SnMg7(1 0 0) surface in I4/mmm, 4.5 Å film by DFT-HSE06 => calculated band gap 0.0 eV
Cs3Y3Zn3BiSe8 in P1, close pair by r2SCAN+D3(BJ)-ATM (remark: doubtful) => interaction energy of the pair (negative for attraction) -1.401 eV
Rb2K4SbBi in P-6m2, cesium incorporated on the rubidium sublattice (next to 3 Bi and 6 K), 1 in 6 by DFT-HSE06 => calculated widest gap near the Fermi level 0.432 eV, calculated gap between filled and empty levels 0.432 eV
PdCu2 in I4/mmm by PET-OMAD-S (machine-learned potential) => volume 12 Å³ per atom
Ru2ScBa3O9 in P-3m1, neutral vacancy on the oxygen sublattice (next to 1 Ru and 1 Sc), 30-atom cell by DFT-r2SCAN => mean outward shift of the defect site's first shell of neighbours 0.029 Å, largest shift of a host atom 0.201 Å
YGe3(1 0 0) surface in Cmcm, 6.0 Å film by DFT-r2SCAN => density of states within about 0.2 eV of the Fermi level 0.552 states/eV per atom
KCsSiH6(1 1 0) surface in F-43m, 11.4 Å film by HISS+SOC => calculated smallest direct gap 3.635 eV
Ga2NiRhLa(1 0 0) surface in P4/nmm, 6.4 Å film by BEEF-vdW (remark: doubtful) => density of states within about 0.2 eV of the Fermi level 0.742 states/eV per atom
CoI2O6 in P21, (001) surface, 9.3 Å film by DFT-r2SCAN => ionization potential 5.1 eV
Zr3W3N4 in C2, (100) surface, 15.7 Å film by HSE12s => work function 3.2 eV
Mn5Nb4Zr(1 0 1) surface in P4/mmm, 11.9 Å film by DFT-r2SCAN (remark: doubtful: it includes the strain energy of another functional's geometry) => surface energy 2.2 J/m²
LaKS2(11-20) surface in R-3m, 8.5 Å film by DFT-HSE06 => calculated band gap 3.5 eV [lab value: LaKS2 (R-3m): optical gap 3.82 eV (at room temperature, from the photoluminescence excitation spectrum, on a lightly Eu-doped single crystal)]